Computed values

1. CsRb₂Ni₃F₉ [R3̄m]: PBE+U net moment 0.13 μB per atom
2. BaCu3O4 [Cmmm]: LDA (remark: doubtful) lattice constant c 3.911 Å [measured: a = 5.5, b = 10.98, c = 3.92 Å (diffraction, on the paper's own axes)]
3. α-cristobalite SiO₂ [P4₁2₁2]: LDA energy of formation -3.14 eV per atom [measured: formation enthalpy -906 kJ/mol (α-cristobalite, 298 K)]
4. WSiC₂ [P3m1]: SevenNet-0 (machine-learned potential) volume 11.5 Å³ per atom
5. MnTe [P63/mmc]: PBE net moment 1.02 μB per atom
6. SnO₂ [P6₂22], at a pressure of 4 GPa: PBE (remark: doubtful) hole mass (harmonic mean over directions) 7.855 m_e
7. Cs₂Ag₂Br₃Cl₃ [Fmm2]: PBEsol volume 28.8 Å³ per atom
8. Sr₂Hg₂CTe [P6̄], at a pressure of 1.5 GPa: BLYP density of states within about 0.4 eV of the Fermi level 0.274 states/eV per atom
9. trigonal Se: r²SCAN+D3(BJ) theoretical band gap 1.10 eV [measured: band gap 1.74 eV]
10. In₄AlBAs₆ [P3m1]: PBE (remark: doubtful: it includes the strain energy of another functional's geometry) energy of formation -0.04 eV per atom
11. WMoS₂Se₂ [P6̄m2]: GFN1-xTB (tight binding) (remark: doubtful: it relaxed to a cell whose proportions differ from the given one's by over 8%) lowest optical phonon at the zone centre (negative if imaginary) 20.18 cm⁻¹
12. NaLaHf2O6 [P4/mmm]: PBE (remark: doubtful) mean electron mass 1.30 electron masses